Simulation summary

r2SCAN+rVV10 predicts that Hg1 Pm4 S2 (P63/mmc, hexagonal) has a volume per atom of 27 A^3/atom.

In the lab, Zn (P63/mmc) shows a volume of 15.21 Å³/atom (diffraction). r²SCAN predicts that hexagonal close-packed Zn (no spin) has a volume per atom of 14 A^3/atom.

r2SCANh gives Ba3 O9 Sc2 W1 (P-3m1, trigonal) a volume per atom of 14 A^3/atom.

r²SCAN gives Cu12 La2 Ni5 (R-3m, rhombohedral) a volume per atom of 14 A^3/atom.

r²SCAN predicts that Ba3PtSb2 (Pnma) has a volume per atom of 36 A^3/atom.

HSE06 predicts that Ba1 Cd2 O3 (Immm, orthorhombic) has a volume per atom of 16 A^3/atom.

r²SCAN gives Al3 C3 Zr1 (P63/mmc, hexagonal) a volume per atom of 12 A^3/atom.

r²SCAN gives Co1 Mn3 (Cmcm, orthorhombic) a volume per atom of 13 A^3/atom.